Calculated properties

compound & symmetry & measured & functional & result \\
\hline
β-MnS & F-43m, No. 216 & a = 5.61 Å (zincblende, red form) & r²SCANh & lattice parameter along the a axis 5.585 Å \\
HoPt$_{3}$ & Pm-3m, No. 221 & a = 4.064 Å (X-ray powder diffraction) & LAK & lattice parameter along the a axis 4.145 Å \\
CsNbB$_{2}$O$_{6}$ & Pmn2$_{1}$, No. 31 & a = 7.527, b = 3.988, c = 9.717 Å (diffraction, on the paper's own axes) & optB86b-vdW & lattice parameter along the a axis 7.592 Å; cell parameter along the b axis 3.976 Å; c 9.721 Å \\
orthorhombic PdSe$_{2}$ & Pbca, No. 61 & a = 5.72, b = 5.8, c = 7.67 Å (diffraction, on the paper's own axes) & optB88-vdW & lattice parameter along the a axis 5.876 Å; cell parameter along the b axis 5.991 Å; c 7.573 Å \\
wurtzite-stannite Cu$_{2}$CdGeS$_{4}$ & Pmn2$_{1}$, No. 31 & a = 7.702, b = 6.549, c = 6.293 Å (orthorhombic wurtzite-like, diffraction, on the paper's own axes) & revPBE & lattice parameter along the a axis 7.841 Å; cell parameter along the b axis 6.681 Å; c 6.404 Å \\
InAs & - & a = 6.06 Å (unstrained) & RPBE & lattice parameter along the a axis 6.255 Å \\
CsInCl$_{3}$ & I4/m, No. 87 & - & rev-vdW-DF2 & lattice parameter along the a axis 16.956 Å; c 11.041 Å \\
rock-salt TiC & - & a = 4.31 Å (recommended value from several X-ray determinations) & rVV10 & lattice parameter along the a axis 4.356 Å \\
Ni & - & a = 3.52 Å & revTPSS & lattice parameter along the a axis 3.458 Å \\
Au2HfAl & Fm-3m & a = 6.55 Å (Cu2AlMn type, from two-phase alloy of this nominal composition, X-ray powder diffraction) & r²SCAN+rVV10 & lattice parameter along the a axis 6.550 Å \\
K2Hg(CN)4 & Fd-3m & a = 12.784 Å (spinel-type, 298 K, neutron powder diffraction) & r²SCAN+D3 & lattice parameter along the a axis 12.742 Å \\
pyrochlore Sn$_{2}$Ta$_{2}$O$_{7}$ & - & a = 10.475 Å (pyrochlore, powder) & DFT-PBEsol & lattice parameter along the a axis 10.600 Å \\